First-principles data

TiSbCO$_{5}$ (space group C2/m); r2SCAN+U+rVV10; mass per unit volume 3.80 g/cm^3; formation energy ΔE$_{cp}$ relative to the most competing phases 74 meV per atom
SrAg$_{2}$F$_{8}$ (space group P4/mcc); r2SCAN; ΔE$_{f}$ -2.06 eV atom⁻¹
B-Nb2O5 (space group C2/c); r2SCAN; average volume per atom 12.1 Å^3/atom; vs expt.: volume 11.91 Å³/atom (diffraction)
NaSc5Ti2VN9 (space group #156); r2SCAN; net magnetic moment μ 0.00 μB/atom
FeMoO4 (ferrous molybdate) (space group I41md); HSE06; computed min. direct gap 1.62 eV; mass per unit volume 5.53 g/cm^3; formation energy ΔE$_{cp}$ relative to the most competing phases 91 meV per atom; vs expt.: FeMoO4 (β (MnMoO4 type, monoclinic), C2/m): density 4.368 g/cm³ (X-ray density)
MnSi$_{2}$ (manganese disilicide) (space group I4/mmm); r2SCAN; largest atomic magnetic moment 1.43 Bohr magnetons; magnetization 0.00 T; magnitude of the spin polarisation of the Fermi-level density of states 0.00 %; energy advantage of parallel spin alignment over the best alternative arrangement -19 meV per magnetic atom
Cu$_{4}$MgO$_{3}$ (space group Pmm2); r2SCAN (remark: the magnetic order is undecided); net magnetic moment μ 0.01 μB/atom
Ca$_{2}$ZnP$_{2}$ (space group Cmc2$_{1}$); r2SCAN; net magnetic moment μ 0.00 μB/atom
Bi2Sn2O5 (space group P21/c); r2SCAN+rVV10; net magnetic moment μ 0.00 μB/atom
PbSc$_{2}$O$_{2}$ (space group I4/mmm); r2SCAN; mass per unit volume 6.26 g/cm^3; formation energy ΔE$_{cp}$ relative to the most competing phases 33 meV per atom; atomization energy per atom 5.99 eV atom⁻¹; electronic DOS g(E$_{F}$) 0.18 per eV per atom
Pd3As2S6 (space group P-3m1); rev-vdW-DF2; ΔE$_{f}$ -0.30 eV atom⁻¹
AuInMoS4 (space group P2); r2SCAN+rVV10; average volume per atom 23.6 Å^3/atom
ZnAl$_{2}$TaS$_{6}$ (space group P1); r2SCAN+rVV10; computed VBM–CBM gap 0.00 eV
SrLa2NiTe5 (space group P21/m); r2SCAN; average volume per atom 30.2 Å^3/atom
Ba$_{2}$Sb$_{2}$Te$_{5}$(0 0 1) (space group P2$_{1}$2$_{1}$2$_{1}$); r2SCAN; surface energy 0.29 J/m^2
Sr$_{2}$NiRhO$_{6}$ (space group I4/m); r2SCAN+U; computed min. direct gap 0.60 eV
AgHg6InSi4O4F24 (space group P1); HSE06; bandgap calculated with spin–orbit coupling (SOC) 1.67 eV
KCaGd$_{2}$Y$_{3}$O$_{5}$Cl$_{6}$ (space group Cm); r2SCAN; largest atomic magnetic moment 6.88 Bohr magnetons; magnetization 0.00 T; energy advantage of parallel spin alignment over the best alternative arrangement -20.9 meV per magnetic atom
PdTiO$_{4}$ (space group P2$_{1}$/c), no spin; r2SCAN; ΔE$_{f}$ -1.86 eV atom⁻¹
Tb$_{3}$FeCr$_{2}$Te$_{4}$ (space group P4mm); r2SCAN; average volume per atom 24.4 Å^3/atom
InGa$_{5}$N$_{4}$ (space group Cm); r2SCAN; ΔE$_{f}$ -0.50 eV atom⁻¹
Al$_{2}$SnSi$_{2}$ (space group Amm2); r2SCAN; average volume per atom 20.9 Å^3/atom
NiZnAsBr (space group P-3m1); r2SCAN+rVV10; ΔE$_{f}$ -0.39 eV atom⁻¹
Sb$_{2}$O$_{3}$ (diantimony trioxide) (space group Pnma), no spin; r2SCAN+rVV10; ΔE$_{f}$ -1.43 eV atom⁻¹; vs expt.: Sb2O3 (β, cubic, Fd-3m): formation enthalpy -721 kJ/mol